1. YCaLiF₆ [C2/c, monoclinic]: HSE06 calculated minimum direct band gap 9.66 eV
2. Zr2RuPtSb2 [R3m]: HSE06 calculated minimum direct band gap 2.03 eV
3. CuNaS [P6₃/mmc, hexagonal]: HSE06 calculated minimum direct band gap 1.48 eV, crystal density 3.64 g/cm^3, energy relative to competing phases 10 meV per atom
4. Cs3LuCl6 [P21/c]: HSE06 calculated minimum direct band gap 6.62 eV
5. VYLi₂N₃ [C2/m, monoclinic]: HSE06 calculated minimum direct band gap 1.26 eV
6. PdSeS [P2₁2₁2₁, orthorhombic]: HSE06+D3 calculated minimum direct band gap 1.50 eV, crystal density 6.13 g/cm^3, energy relative to competing phases 11 meV per atom; vs experimental value: PdSeS (alloy, Pbca): band gap = 0.65 eV
7. BaB2O3F2 [P31m]: HSE06 calculated minimum direct band gap 9.02 eV
8. Y(CO3)(OH)·H2O [Cmc21]: HSE06 calculated minimum direct band gap 7.04 eV
9. P₂H₆O₂ [Cmme, orthorhombic]: r²SCAN+D4 calculated minimum direct band gap 4.88 eV
10. TiMnI₂Cl₂ [P-3m1, trigonal]: HSE06 calculated minimum direct band gap 2.18 eV, crystal density 3.69 g/cm^3
11. K₃SbO₄ [P2/c, monoclinic]: HSE06 calculated minimum direct band gap 3.82 eV, crystal density 3.85 g/cm^3, energy relative to competing phases 52 meV per atom
12. tetragonal Cr₂CuO₄ [I4₁/amd, tetragonal]: r2SCAN calculated minimum direct band gap 0.41 eV
13. TaTiLuO₆ [Pna2₁, orthorhombic]: r2SCAN calculated minimum direct band gap 3.88 eV
14. Bi5O7I [C2/m]: HSE06+D3 calculated minimum direct band gap 3.83 eV, calculated Eg^SOC 3.31 eV, crystal density 9.07 g/cm^3, energy relative to competing phases 7 meV per atom; vs experimental value: Bi5O7I (orthorhombic, Ibca): band gap = 2.59 eV (powder, UV-Vis diffuse reflectance)
15. Be₂KH₅ [P6mm, hexagonal]: HSE06 calculated minimum direct band gap 4.63 eV, crystal density 1.19 g/cm^3, energy relative to competing phases 20 meV per atom
16. SrCaS2 [P4/mmm]: HSE06 calculated minimum direct band gap 3.44 eV, crystal density 3.13 g/cm^3, energy relative to competing phases 30 meV per atom